Simulation summary

* ordered Mg$_{0.75}$Zn$_{0.25}$O (space group Pm$\bar{3}$m): revPBE+U relative total energy (R$\bar{3}$m phase taken as zero) -4.93 meV atom⁻¹
* tantalum niobium carbide (Ta$_4$Nb$_3$C$_7$) (space group R$\bar{3}$m), ε$_{biax}$ = +3% in the (0001) plane, all other strains zero: DFT (PBE) theoretical band gap 0.00 eV
* niobium molybdenum nitride (NbMoN$_2$) (space group P$\bar{6}$): PET-OMat-S (machine-learned potential) shear modulus (VRH average) 110.4 GPa, aggregate Young's modulus Y (VRH) 294.4 GPa, elastic stiffness coefficient c$_{11}$ 417.1 GPa, elastic stiffness coefficient c$_{12}$ 254.2 GPa, elastic stiffness coefficient c$_{13}$ 191.9 GPa, elastic stiffness coefficient c$_{33}$ 556.6 GPa
* platinum germanide (PtGe$_2$) (space group Pnnm), under biaxial strain of -1% in the (001) plane: PET-MAD-S 1.6 (machine-learned potential) average volume per atom 17.8 Å³ per atom; vs measured: unstrained PtGe2 (Pnnm): volume 17.39 Å³/atom (diffraction)
* HfNiGe$_2$Si$_2$ (space group F222): PET-OMat-S (machine-learned potential) formation energy from the elements -0.08 eV atom⁻¹
* Hf-V compound Hf$_2$V (space group P$\bar{3}$m1): DFT (PBE) DOS near E$_F$ (about ±0.2 eV) 1.024 states/eV per atom
* Mo3ReS8 (space group Pmm2), uniaxial [001] strain of +0.5%: PBE+D3(BJ) average volume per atom 17.2 Å³ per atom
* ordered Sr$_{0.5}$Ba$_{0.5}$PbS$_3$ (space group I$\bar{4}$2m), at a pressure of 1 GPa: DFT (PBEsol) relative change in volume ΔV/V$_0$ -2.209 %